{"compound": "CsNaCrCl6", "space_group": "P312, No. 149", "method": "PBEsol", "net moment [μB per atom]": 0.22}
{"compound": "InGeCrF6", "space_group": "P3, No. 143", "system": "-0.75% uniaxial strain along [11-20]", "method": "TASK", "net moment [μB per atom]": 0.33}
{"compound": "SrCr2C2", "space_group": "I4/mmm, No. 139", "system": "-0.5% biaxial strain in the (001) plane", "method": "PBEsol", "net moment [μB per atom]": 0.00}
{"compound": "La5YMo2O12", "space_group": "P1, No. 1", "method": "WC", "remark": "not the ground state", "net moment [μB per atom]": 0.30}
{"compound": "Hf4VRu", "space_group": "P4/mmm, No. 123", "method": "HSE06", "remark": "not the ground state", "net moment [μB per atom]": 0.66}
{"compound": "Ni5Si", "space_group": "Cmmm", "method": "rev-vdW-DF2", "net moment [μB per atom]": 0.08}
{"compound": "HfPtNi2", "space_group": "P4/mmm, No. 123", "system": "on the lattice of HfPtPd2", "method": "MS2", "net moment [μB per atom]": 0.00}
{"compound": "LiLa2RuO6", "space_group": "C2/m, No. 12", "method": "LDA", "remark": "not the ground state", "net moment [μB per atom]": 0.30}
{"compound": "NbVCN", "space_group": "P-6m2, No. 187", "method": "AM05", "net moment [μB per atom]": 0.05}
{"compound": "MnIrPtAu", "space_group": "Pmmm", "method": "HSE06", "net moment [μB per atom]": 0.00}
{"compound": "L10 FePt", "space_group": "P4/mmm", "method": "HISS", "net moment [μB per atom]": 1.85, "expt.": "net moment = 1.7 μB/atom"}
{"compound": "CaRuO4", "space_group": "I41/a, No. 88", "system": "+1% biaxial strain in the (001) plane", "method": "PBEsol", "net moment [μB per atom]": 0.00}
{"compound": "Mn3NiAs", "space_group": "P-4m2, No. 115", "method": "r2SCAN", "net moment [μB per atom]": 0.00}
{"compound": "TiMnRu2", "space_group": "P4/mmm, No. 123", "method": "r2SCAN", "net moment [μB per atom]": 0.82}
{"compound": "ZrVBi", "space_group": "I4/mmm, No. 139", "method": "HSE06", "net moment [μB per atom]": 0.24}
{"compound": "Cu2CrO2", "space_group": "P-3m1, No. 164", "method": "r2SCAN", "remark": "not the ground state", "net moment [μB per atom]": 0.54}
{"compound": "Zr6Cr3IrPt2", "space_group": "Cmmm, No. 65", "method": "r2SCAN", "net moment [μB per atom]": 0.23}
{"compound": "VMoSe4", "space_group": "P-6m2, No. 187", "method": "LDA", "net moment [μB per atom]": 0.00}
{"compound": "MnTeF", "space_group": "P3m1, No. 156", "system": "on the lattice of MnSeF", "method": "r2SCAN", "net moment [μB per atom]": 1.46}
{"compound": "Co4Al3Ge", "space_group": "P4/mmm", "method": "LDA", "net moment [μB per atom]": 0.11}
{"compound": "TiCl3", "space_group": "R-3, No. 148", "system": "at 3 GPa", "method": "LDA", "net moment [μB per atom]": 0.24}
{"compound": "NbRhCo4", "space_group": "F-43m, No. 216", "method": "HSE06", "net moment [μB per atom]": 1.29}
{"compound": "TiVMo2O6", "space_group": "R3", "system": "+1.2% biaxial strain in the (0001) plane", "method": "HSE06", "remark": "doubtful", "net moment [μB per atom]": 0.30}
{"compound": "FeAl", "space_group": "Imma, No. 74", "system": "at 2 GPa", "method": "r2SCAN", "net moment [μB per atom]": 1.08}
{"compound": "Au3Co2NiO6", "space_group": "C2/m, No. 12", "method": "r2SCAN", "remark": "not the ground state", "net moment [μB per atom]": 0.10}
{"compound": "Co2Fe", "space_group": "C2/c, No. 15", "system": "+2.4% uniaxial strain along [010], other dimensions held", "method": "PBEsol", "net moment [μB per atom]": 1.88}
{"compound": "RuCo2Ni2", "space_group": "R-3m, No. 166", "system": "-0.8% biaxial strain in the (0001) plane", "method": "SCAN+rVV10", "net moment [μB per atom]": 1.00}
{"compound": "ScMnNi4", "space_group": "F-43m, No. 216", "method": "AM05", "net moment [μB per atom]": 0.89}
{"compound": "Pt7Ni", "space_group": "Fm-3m, No. 225", "system": "+2% biaxial strain in the (001) plane", "method": "optB88-vdW", "remark": "doubtful", "net moment [μB per atom]": 0.22}
{"compound": "CaPr2S3", "space_group": "P-3m1, No. 164", "method": "HSE06", "net moment [μB per atom]": 0.71}
{"compound": "Heusler FeCo2Ge", "space_group": "Fm-3m, No. 225", "system": "+0.8% uniaxial strain along [111]", "method": "r2SCAN", "net moment [μB per atom]": 1.50, "expt.": "unstrained FeCo2Ge (full-Heusler, Fm-3m): saturation moment per atom = 1.385 μB"}
{"compound": "VAu5", "space_group": "P2/m, No. 10", "system": "+1.5% biaxial strain in the (001) plane", "method": "HSE06", "net moment [μB per atom]": 0.00}